At the GFN1-xTB (tight binding) level, W$_2$Mo$_2$SSe$_7$ [Cm, #8] (ε$_{biax}$ = +0.75% in the (100) plane) shows a calculated smallest direct gap of 1.346 eV.
According to r2SCAN, gray Se (remark: without LO-TO splitting) has a highest-frequency Γ mode without LO–TO splitting of 246 1/cm. In experiments on it, the highest zone-centre phonon is 236 cm⁻¹ (chain-structured selenium, powder, Raman spectroscopy).
At the revPBE+SOC level, a nanosheet of tungsten molybdenum sulfide WMoS$_4$ (uniaxial strain of +0.75% in the sheet plane, transverse to the shortest primitive vector) shows a CBM depth below vacuum of 4.13 eV.
According to MACE-MPA-0 (machine-learned potential), CrN [P-6m2] has a formation energy from the elements of -0.45 eV/atom. As measured, CrN (Fm-3m) has a formation enthalpy of -29.8 kcal/mol (298 K).
According to PBEsol, NaLaO2 [R-3m] has a unit-cell parameter a of 3.645 Å, a c-axis lattice parameter of 16.57 Å, a mass density of 5.065 g/cm^3 and a mean nearest-neighbour distance of 2.472 Å.
At the PBEsol level, SnCSi2O8 [C2] shows a calculated smallest direct gap of 2.789 eV.
According to PBEsol, the platinum zinc tin antimonide Pt$_3$Zn$_3$SnSb [Pmm2, #25] has a formation energy from the elements of -0.20 eV/atom.
According to LDA, a nanosheet of silver carbide AgC$_{12}$ has a workfunction of 4.51 eV.